| formula | space group | system | experiment | functional | remark | volume [Å³ per atom] |
|---|---|---|---|---|---|---|
| AuCuAl4 | Cccm | - | - | PET-OMat-S (machine-learned potential) | - | 16 |
| rhombohedral InAlNSb | R3m, No. 160 | (0001) in-plane biaxial strain of +2% | - | MACE-MPA-0 (machine-learned potential) | - | 23 |
| cubic Hg₄TeSe₃ | P4̄3m, No. 215 | - | - | Stillinger-Weber (force field) | - | 29 |
| orthorhombic PtNi₃Si₄ | Cmc2₁, No. 36 | -1.6% axial strain in the [010] direction | - | PET-OMAD-S (machine-learned potential) | - | 13 |
| CdHgSSe | R3m | - | - | PET-MAD-S 1.6 (machine-learned potential) | - | 28 |
| monoclinic La₃YO₆ | Pm, No. 6 | (001) in-plane biaxial strain of -1% | - | r²SCAN | - | 16 |
| hexagonal Hf₃Zr₅N₈ | P6̄m2, No. 187 | P6̄m2 atomic arrangement with 38% mixed pairs | - | LDA | - | 11 |
| rhombohedral Cd₂AsBr | R3m, No. 160 | - | - | LDA | - | 29 |
| orthorhombic KFeHf₂O₆ | Amm2, No. 38 | - | - | GGA-PBE | - | 14 |
| fcc nickel | - | - | volume = 10.94 Å³/atom (293 K, diffraction) | GGA-PBEsol | - | 10 |
| trigonal Ge₃Si | P3m1, No. 156 | - | - | GGA-PBE | - | 23 |
| tetragonal Ca₅OTe₄ | I4/mmm, No. 139 | - | - | SevenNet-l3i5 (machine-learned potential) | - | 30 |
| α-silicon nitride | - | (0001) in-plane biaxial strain of -3% | unstrained Si3N4 (P31c): volume = 10.49 Å³/atom (diffraction) | GFN1-xTB (tight binding) | - | 11 |
| chalcopyrite silver indium diselenide | I4̄2d, No. 122 | - | volume = 27.00 Å³/atom (diffraction) | GGA-PBE | - | 29 |
| tetragonal LiCuO | I4/mmm, No. 139 | - | volume = 11.50 Å³/atom (diffraction) | GGA-PBE | - | 12 |
| trigonal CdHgTe₂ | P3m1, No. 156 | - | - | GGA-PBEsol | - | 34 |
| rhombohedral Cu₂NiTi₃S₈ | R3̄m, No. 166 | (0001) in-plane biaxial strain of -0.8% | - | CHGNet 0.3.0 (machine-learned potential) | - | 17 |
| ThCr2Si2-type Ba-122 | - | (001) in-plane biaxial strain of +1.2% | unstrained BaFe2As2 (I4/mmm): volume = 20.43 Å³/atom (293 K, diffraction) | GGA-PBEsol | - | 19 |
| rhombohedral Ru₂CoPdSi₈ | R3m, No. 160 | - | - | GGA-PBEsol | - | 14 |
| B1 yttrium antimonide | - | - | volume = 29.28 Å³/atom (diffraction) | r²SCAN | - | 30 |
| rhombohedral antimony(III) telluride | R3̄m, No. 166 | P = 6 GPa | Sb2Te3 (R-3m) at ambient pressure: volume = 31.97 Å³/atom (302 K, diffraction) | PBE+D3(BJ) | - | 28 |
| orthorhombic W₆Mo | Fmmm, No. 69 | (010) in-plane biaxial strain of -2% | - | PET-OMat-S (machine-learned potential) | - | 16 |
| triclinic Sb₄SeTe₅ | P1, No. 1 | (100) in-plane biaxial strain of +1% | - | PBE+D3(BJ) | doubtful: it relaxed to a cell whose proportions differ from the given one's by over 8% | 31 |
| rhombohedral Si₅C₄Ge | R3m, No. 160 | - | - | r2SCAN+rVV10 | doubtful: the cells may differ in a second way, such as a distortion that only some of them made, so their differences needn't come from the stated change | 13 |
| tetragonal MnFe₃ | P4/mmm, No. 123 | (100) in-plane biaxial strain of +3% | - | MEAM (force field) | - | 12 |
| KMgLaN2 | P-4m2 | at 3 GPa | - | GGA-PBEsol | - | 22 |
| trigonal Cd₈SSe₄Te₃ | P3m1, No. 156 | (0001) in-plane biaxial strain of -1% | - | PET-OMAD-S (machine-learned potential) | - | 30 |
| orthorhombic CoWP | Pnma, No. 62 | +0.5% axial strain in the [010] direction | - | r²SCAN | - | 12 |
| rhombohedral germanium carbide | R3̄m, No. 166 | - | - | PBE+D3(BJ) | - | 15 |
| trigonal Sn₂CGe | P3m1, No. 156 | - | - | PET-OMat-S (machine-learned potential) | - | 21 |
| tetragonal Ge₃Sn | P4̄m2, No. 115 | (100) in-plane biaxial strain of -2% | - | LDA | - | 25 |
| orthorhombic lithium indium selenide | - | - | - | GGA-PBEsol | - | 26 |